First-principles data

Compound, Symmetry, Case, Method, Remark, Result, observed
Hg6SSe2Te3, Pm, -, MACE-MPA-0 (machine-learned potential), -, Hill shear modulus 13.73 GPa; aggregate Young's modulus Y (VRH) 36.70 GPa; Hill-averaged Poisson ratio 0.337; longitudinal acoustic velocity (polycrystalline average) 2.749 km/s; polycrystalline transverse sound velocity 1.365 km/s; Debye temperature from elastic constants 141.7 K, -
Ru4Nb5Hf3, I4/mmm, +1% axial strain in the [001] direction, DFT (PBEsol), -, average volume per atom 17 A^3/atom, -
ScInCu2Se3S, P1, -, SevenNet-0 (machine-learned potential), without LO-TO splitting, highest Γ-point phonon frequency 284 cm⁻¹, -
theta-TaN, P-6m2, "(10-10) biaxial strain, ε = +1.5%", r2SCAN meta-GGA, without LO-TO splitting, highest Γ-point phonon frequency 520 cm⁻¹, -
HfPtSi, P-62m, -, r2SCAN meta-GGA, -, density 13.85 g/cc; average distance from each atom to its closest neighbor 2.556 Å; cell parameter a 6.547 Å; lattice constant c 3.892 Å; d_min(Pt–any atom) 2.455 Å, -
TlLi3, Fm-3m, at 1.5 GPa, r2SCAN meta-GGA, -, average volume per atom 17 A^3/atom, TlLi3 (Fm-3m) at ambient pressure: volume 18.55 Å³/atom (diffraction)
AgAuAl2O4, P-6m2, -, DFT (PBEsol), -, B_0 182 GPa, -
PbSnSSe, C2/m, -, r2SCAN meta-GGA, -, average volume per atom 27 A^3/atom, -
ScLuCsF7, Amm2, -, TASK, doubtful, conduction-band effective mass 4.86 m₀, -
BaSI, Immm, -, DFT (PBEsol), -, static dielectric constant 7, -
SnCaBa2Se3S, Pm, -, r2SCAN meta-GGA, -, lowest optical phonon frequency at Γ (imaginary shown as negative) 30.91 cm⁻¹, -
BeBaPH, P3m1, -, TASK, -, directionally averaged hole effective mass (harmonic mean) 2.586 m₀, -
Zn4Mg6AuCu, Imm2, -, DFT-LDA, -, density of electronic states g(E) within roughly 0.4 eV on either side of the Fermi level 0.235 states/eV per atom, -
CsRb3Ca4As2Sb2, I4mm, -, DFT (PBEsol), -, B_0 20 GPa, -
V2ZrScP2, I4mm, -, r2SCAN meta-GGA, without LO-TO splitting, highest Γ-point phonon frequency 374 cm⁻¹, -
V2LuLaO8, I-4m2, -, HISS, -, calculated bandgap energy 5.4 eV, -